We ran MACE-MPA-0 (machine-learned potential) on scheelite-type CaMoO4 (I41/a) (+1% uniaxial strain along [001]) and found that its average volume per atom is 13.9 A^3/atom. Measurements on unstrained CaMoO4 (I41/a) find a volume of 12.99 Å³/atom (298 K, diffraction).